Ti₃Ta₂CN₄ (P3m1) / PBEsol / volume: 10.2 Å³/atom
ordered Cd₀.₅Zn₀.₅Se (P4̄m2), -2% (001) biaxial strain / SevenNet-l3i5 (machine-learned potential) / volume: 26.3 Å³/atom
Zr₄C₂SbP (P6̄m2) / PET-OMat-S (machine-learned potential) / volume: 16.9 Å³/atom
GaCuLaMg (F4̄3m) / PBEsol / volume: 20.7 Å³/atom
BeSiN₂ (beryllium silicon nitride) (I4̄2d) / rMS-RPBEl / volume: 8.8 Å³/atom [measured: BeSiN2 (Pna21): volume 8.36 Å³/atom (diffraction)]
Ge3TiO8 (P2/m) / PET-OMAD-S (machine-learned potential) / volume: 9.6 Å³/atom
ZnAuLa (P6̄m2) / WC / volume: 22.4 Å³/atom
TiPtCuAl (F-43m) / LDA / volume: 13.7 Å³/atom